orthorhombic Si4H11NO2Te (space group Pmn21) by rVV10 → computed bandgap 2.5 eV
hexagonal ScAuAl (space group P-62c), -0.8% (10-10) biaxial strain by DFT (PBEsol) → density ρ 8.291 g cm⁻³, mean NN distance 2.690 Å, strain along the (10-10) plane normal 0.729 %
hexagonal Zr3IrCoNiAl3 (space group P-6), +3.6% (0001) biaxial strain by r2SCAN meta-GGA → volume 16 Å^3/atom
rhombohedral Zr2AuAl3 (space group R-3m) by DFT (PBEsol) → reflectivity R(λ = 589 nm) 52.92 %, real refractive index (589 nm) 3.344, extinction coefficient at 589 nm 3.089, real refractive index (193 nm) 1.182, extinction coefficient at 193 nm 2.533
hexagonal La5ZnPb3 (space group P63/mcm) by DFT (PBEsol) → volume 31 Å^3/atom
cubic TiCoNiZn (space group F-43m) by HSE06 hybrid DFT → E_f -0.2 eV/atom
tetragonal NdPt2SiGe (space group I4mm), +2.4% shear, axes [001] and [100] by DFT (PBEsol) (remark: doubtful: the average over energy may be far from the value at the Fermi level itself, and can even change the other way) → density of states N(E) averaged over approximately EF ± 0.2 eV 1.572 states/eV per atom
trigonal TaW3SSe7 (space group P3m1) by HSE06+D3(BJ) → density of states N(E) averaged over approximately EF ± 0.4 eV 0.144 states/eV per atom
trigonal Mo2IrO6 (space group P-3m1) by DFT (PBEsol) (remark: not the ground state) → bulk modulus B 291 GPa
PbSnSe2 (space group P-1) by TPSS → computed bandgap 0.7 eV
BiOI, two-dimensional (2D) nanosheet, biaxial strain ε∥ = +0.75% by rSCAN → E_vac − E_VBM 6.7 eV
tetragonal Ta2Ru5Co (space group P4/mmm) by PET-OMat-S (machine-learned potential) → E_f -0.2 eV/atom
C12H8O4S4 (space group C2221), -1.2% biaxial strain in the (001) plane by HSE06+D3(BJ) → computed Eg^dir 2.565 eV
rhombohedral SnGeSc4Te8 (space group R3m) by r2SCAN meta-GGA → hole eff. mass (directional harmonic avg.) 0.662 m_e
hexagonal Ni4ZnGaN2 (space group P-6m2) by HSE06 hybrid DFT → computed bandgap 0.0 eV
W3CrO12 (space group Cm) by DFT-LDA → E_f -2.3 eV/atom
Sc4SeTe2 (space group R-3m) by r2SCAN meta-GGA → computed bandgap 0.0 eV
monoclinic Li4SnSiS6 (space group Cm) by DFT (PBEsol) → hole eff. mass (directional harmonic avg.) 1.100 m_e
Hf5Rh (space group C2/m) by PBEsol+DMFT → largest long-lived d-shell local moment in the paramagnetic state 0.051 Bohr magnetons, largest unscreened (instantaneous) d-shell local moment 1.229 Bohr magnetons, m*/m_band 1.008
triclinic CuMnO2 (space group P-1), under uniaxial strain of -0.5% in the [100] direction by PET-OMat-S (machine-learned potential) → volume 12 Å^3/atom; vs measured: unstrained CuMnO2 (C2/m): volume 11.38 Å³/atom (diffraction)
Cd6SSeTe4 (space group P3m1) by HSE06 hybrid DFT → computed bandgap 1.1 eV
orthorhombic HfTa2C (space group Cmcm) by BEEF-vdW (remark: doubtful: it includes the strain energy of another functional's geometry) → energy relative to the Cmmm ordering with 67% unlike pairs 133.3 meV per atom
V5RuFe4 (space group P4/mmm) by DFT (PBEsol) → volume 12 Å^3/atom
AlB2-type HfB2 (space group P6/mmm) by DFT (PBEsol) → density of states N(E) averaged over approximately EF ± 0.2 eV 0.103 states/eV per atom
rhombohedral GaS (space group R-3m), under uniaxial strain of +2.4% in the [11-20] direction by HSE06+D3 → CBM effective mass 0.48 m_e
tetragonal CsKCa2Bi2 (space group P4mm) by LDA+SOC (remark: without LO-TO splitting) → highest Γ-point phonon frequency 191 1/cm
tetragonal Cs2TeCl4Br2 (space group I4/mmm) by SCAN → volume 34 Å^3/atom
monoclinic InScS2 (space group P2) by PET-MAD-S 1.6 (machine-learned potential) (remark: without LO-TO splitting) → highest Γ-point phonon frequency 388 1/cm
trigonal Mo4SeTe7 (space group P3m1) by rev-vdW-DF2 → volume 25 Å^3/atom
Ta4Ni (space group I4/m) by DFT (PBEsol) → volume 16 Å^3/atom
tetragonal YSc2GaC (space group P4/mmm), lattice parameters set to YSc2AlC values by HSE06 hybrid DFT → density of states N(E) averaged over approximately EF ± 0.2 eV 0.092 states/eV per atom, shear modulus (VRH average) 83.09 GPa, polycrystalline Young's modulus (Hill) 191.8 GPa, elastic stiffness constant C11 211.1 GPa, elastic stiffness constant C12 44.02 GPa, elastic stiffness constant C13 26.05 GPa
AlIn2Sb3 (space group Imm2), +1% uniaxial strain along [100] by r2SCAN meta-GGA → density of states N(E) averaged over approximately EF ± 0.4 eV 0.321 states/eV per atom, elastic strain energy 1.016 meV per atom, longitudinal stress in uniaxial tension (+) or compression (−) 1.297 GPa